DFT results

We ran DFT (r2SCAN) on 2H-copper aluminum oxide (space group P63/mmc, No. 194) and found that its lattice thermal conductivity along the a axis at 300 K from the Boltzmann transport equation with r2SCAN is 55.45 W/m·K, its lattice thermal cond. κ_latt ∥ b (T = 300 K, r2SCAN, Boltzmann eq.) is 55.45 W/m·K, its r2SCAN BTE lattice thermal conductivity along c at 300 K is 78.49 W/m·K, its phonon mean-free-path at a normalised accumulated thermal conductivity of 0.5 at 300 K (Peierls–Boltzmann equation, r²SCAN) is 77.8 nm, its isotropic average of the lattice thermal conductivity tensor at 300 K without isotopic disorder (phonon Boltzmann equation, r2SCAN meta-GGA) is 64.14 W/m·K and its r2SCAN BTE 4ph share of heat-carrying phonon scattering at T = 300 K is 7.4 %. Experimentally, CuAlO2 (delafossite, R-3m) has a thermal conductivity of 3.5 W/(m K) (298 K, bulk material) and a thermal conductivity of 3.5 W/(m K) (298 K).
We ran DFT (r2SCAN) on zincblende boron phosphide and found that its lattice thermal conductivity along the a axis at 300 K from the Boltzmann transport equation with r2SCAN is 470.26 W/m·K, its lattice thermal cond. κ_latt ∥ b (T = 300 K, r2SCAN, Boltzmann eq.) is 470.26 W/m·K, its r2SCAN BTE lattice thermal conductivity along c at 300 K is 470.26 W/m·K, its phonon mean-free-path at a normalised accumulated thermal conductivity of 0.5 at 300 K (Peierls–Boltzmann equation, r²SCAN) is 633.4 nm, its isotropic average of the lattice thermal conductivity tensor at 300 K without isotopic disorder (phonon Boltzmann equation, r2SCAN meta-GGA) is 523.77 W/m·K and its r2SCAN BTE 4ph share of heat-carrying phonon scattering at T = 300 K is 2.0 %. When BP (F-43m) is measured, the thermal conductivity is 350 W/(m K) (300 K) and the thermal conductivity is 490 W/(m K) (295 K, time-domain thermoreflectance).